First-principles data

| Formula | Space group | System | Theory | Remark | Atomic volume [Å³ per atom] | experimental value |
|---|---|---|---|---|---|---|
| YHfZn<sub>2</sub> | P4/mmm | - | r2SCAN+SOC | - | 20 | - |
| Si<sub>3</sub>Ge<sub>2</sub>Sn | I-4m2 | uniaxial [001] strain of -2.4% | GFN1-xTB (tight binding) | - | 24 | - |
| InGaAsSb | P4mm | - | r2SCAN | - | 26 | - |
| Cs<sub>4</sub>AgI<sub>3</sub> | Cmmm | - | r2SCAN | - | 58 | - |
| Ag<sub>6</sub>TeO<sub>6</sub> | R-3 | - | PBEsol | - | 14 | - |
| InGaS<sub>2</sub> | R3m | - | SevenNet-l3i5+D3(BJ) (machine-learned potential) | - | 24 | - |
| BaEuRu<sub>2</sub>Ir<sub>2</sub>Ge<sub>4</sub> | C222 | - | r2SCAN | - | 20 | - |
| PbNbNO<sub>2</sub> | I4cm | - | r2SCAN | - | 14 | - |
| S | P3<sub>2</sub>21 | - | LDA | doubtful: it relaxed to a cell whose proportions differ from the given one's by over 8% | 21 | S (Fddd): volume = 25.52 Å³/atom (diffraction) |
| Pb<sub>4</sub>CdSe<sub>5</sub> | I4/m | - | PET-MAD-S 1.6 (machine-learned potential) | - | 28 | - |
| Ta<sub>2</sub>W<sub>2</sub>Ru | C2/m | - | PBEsol | - | 16 | - |
| Ca<sub>10</sub>MgCd | I4/mmm | - | r2SCAN | - | 39 | - |
| YZrPSe | R3m | - | PET-MAD-S 1.6 (machine-learned potential) | - | 22 | - |
| Y<sub>4</sub>AgAl<sub>3</sub> | I4/mmm | - | r2SCAN-L | - | 23 | - |
| Fr<sub>2</sub>CdH<sub>4</sub> | I4/mmm | - | HSE06 | - | 22 | - |
| AlS | P6<sub>3</sub>/mmc | under 3 GPa | optPBE-vdW | - | 21 | - |
| Ga3P2As | P3m1 | - | PBEsol | - | 21 | - |
| CaNiSn<sub>3</sub> | I4mm | - | MS-B86bl | - | 24 | - |
| TiAs<sub>2</sub>S<sub>6</sub> | R3 | +1.5% (0001) biaxial strain | LDA | - | 23 | - |
| SrCaF4 | I41/amd | - | MS0 | - | 15 | - |
| Fe<sub>3</sub>Ge | Pm-3m | uniaxial [111] strain of -2% | BEEF-vdW | - | 12 | unstrained Fe3Ge (P63/mmc): volume = 12.21 Å³/atom (diffraction) |
| VNbCN | P4/nmm | - | BEEF-vdW | - | 10 | - |
| Ba<sub>2</sub>NI | P6<sub>3</sub>/mmc | under 0.5 GPa | CHGNet 0.3.0 (machine-learned potential) | - | 32 | - |
| scheelite-type CaMoO<sub>4</sub> | I4<sub>1</sub>/a | - | HSE06 | - | 13 | volume = 12.99 Å³/atom (298 K, diffraction) |
| Rb<sub>2</sub>CdF<sub>4</sub> | I4/mmm | +0.8% (001) biaxial strain | r2SCAN | - | 20 | - |
| Ba<sub>2</sub>LaTaO<sub>6</sub> | R-3 | uniaxial [1-100] strain of +2.4% | MACE-MPA-0 (machine-learned potential) | - | 17 | - |
| CaFe<sub>2</sub>HfO<sub>6</sub> | R3 | - | PBEsol | not the ground state; doubtful | 11 | - |
| La2CN2O2 | P-3m1 | - | LDA | - | 16 | - |
| PdNb2S4Se2 | C2/m | - | r2SCAN+D3(BJ) | - | 20 | - |
| MgSiO3 | R3c | at 1.5 GPa | rigid-ion Morse (force field) | - | 9 | MgSiO3 (Pbca) at ambient pressure: volume = 10.40 Å³/atom (diffraction) |
| TaRuNiCu | Pmmm | - | PET-OMat-S (machine-learned potential) | - | 13 | - |
| Cu3Au-type VIr<sub>3</sub> | - | - | vdW-DF-C09 | - | 14 | volume = 13.85 Å³/atom (diffraction) |